Computed values

| crystal | symmetry | system | method | remark | result | observed |
|---|---|---|---|---|---|---|
| Sb2FeAlO6 | C2/m | - | MACE-MPA-0 (machine-learned potential) | - | modulus of rigidity (Hill average) 65.53 GPa; aggregate Young's modulus Y (VRH) 162.2 GPa | - |
| cuprite Cu2O | - | - | PET-OMat-S (machine-learned potential) | - | volume 13.1 Å³/atom | volume = 12.97 Å³/atom (diffraction) |
| InAlSb2 | P3m1 | on the lattice of GaAlSb2 | DFT (LDA) | - | lowest optical phonon frequency at Γ (imaginary shown as negative) 21.78 cm⁻¹ | - |
| Co3NiPt | P3m1, #156 | - | DFT-PBEsol | - | theoretical band gap 0.00 eV | - |
| rock-salt PbSe | Fm-3m | - | PET-MAD-S 1.6 (machine-learned potential) | - | B0 48 GPa | bulk modulus = 54 GPa (cubic, from single-crystal elastic constants) |
| Co2Hg9K | P6/mmm, #191 | - | MACE-MPA-0 (machine-learned potential) | - | E_form 0.15 eV atom⁻¹ | - |
| Al3AsP2 | P3m1 | - | DFT (r2SCAN) | - | lowest optical phonon frequency at Γ (imaginary shown as negative) 84.06 cm⁻¹ | - |
| InTe | P63/mmc, #194 | - | HSE06@PBE | - | theoretical smallest direct gap 0.837 eV | InTe (P63/mmc): band gap = 2.1 eV (film, 1 layer, scanning tunnelling spectroscopy) |
| Pt2Al3 | P-3m1 | on the lattice of Pt2Ga3 | CHGNet 0.3.0 (machine-learned potential) | without LO-TO splitting | highest-frequency Γ mode without LO–TO splitting 242 cm⁻¹ | - |
| MoSi8W3 | P2/m, #10 | - | MS2 | - | average DOS within approximately ±0.4 eV of the Fermi level 0.114 states/eV per atom | - |
| AlAs6Ga5 | Cm, #8 | -0.8% axial strain in the [001] direction | DFT-PBEsol | - | electron effective mass m* 0.04 m_0 | - |
| Ba3O7Zr2 | I4/mmm, #139 | - | SevenNet-0 (machine-learned potential) | - | modulus of rigidity (Hill average) 63.02 GPa; aggregate Young's modulus Y (VRH) 160.0 GPa; second-order elastic constant C11 228.3 GPa; second-order elastic constant C12 60.56 GPa; second-order elastic constant C13 68.34 GPa; second-order elastic constant C33 192.5 GPa | - |
| HfZrTi2O8 | C222 | +0.75% biaxial strain in the (001) plane | PET-OMat-S (machine-learned potential) | - | volume 13.1 Å³/atom | - |
| AgPb | Pm-3m | - | DFT-PBE | - | volume 24.5 Å³/atom | - |
| Ag2InGaSe4 | I-4 | - | DFT-PBEsol | - | B0 57 GPa | - |
| Na2NbO6Ta | Pmm2, #25 | - | DFT-PBE | - | theoretical band gap 1.97 eV | - |
| MgCu2-type V2Zr | - | +2.4% biaxial strain in (001), no Poisson relaxation | DFT (LDA) | - | theoretical band gap 0.00 eV | unstrained V2Zr (Fd-3m): band gap = 0 eV (a metal, no gap) |
| SSeW | Cm, #8 | - | HSE06@PBE | - | theoretical band gap 1.36 eV | SSeW (P3m1): optical gap = 1.89 eV (film, 1 layer, 4 K, reflectance contrast and photoluminescence) |
| Hf2S6Zr | R-3, #148 | - | PBE+D3(BJ) | - | a-axis length 6.252 Å; c-axis length 17.23 Å; density 5.471 g/cc; average nearest-neighbor distance 2.538 Å; shortest Zr–neighbor distance in the first coordination shell 2.557 Å; largest Zr–ligand distance in the first coordination shell 2.557 Å | - |
| Bi2SeTe2 | - | sheet | DFT-PBEsol | - | electron affinity (EA) 4.59 eV | - |
| GaInP2 | P-4m2, #115 | at the lattice parameters of InGaAs2 | WC | - | theoretical band gap 0.20 eV | unstrained Ga0.5In0.5P (alloy, F-43m): band gap = 1.92 eV (298 K, totally disordered alloy, near 1:1 Ga:In) |
| HfSSe | - | 2D form, uniaxially strained by +3.2% along a shortest lattice vector, transverse dimensions unchanged | DFT (r2SCAN) | - | theoretical band gap 1.15 eV | - |
| IrO2 | - | 2D form, under an in-plane biaxial strain of +1% | r²SCAN+SOC | - | WF 6.60 eV | - |
| MoS8W3 | Imm2, #44 | under biaxial strain of -2% in the (010) plane | PET-MAD-S 1.6+D3(BJ) (machine-learned potential) | - | E_strained − E_unstrained 14.15 meV/atom; average in-plane stress (tensile positive) -6.395 GPa | - |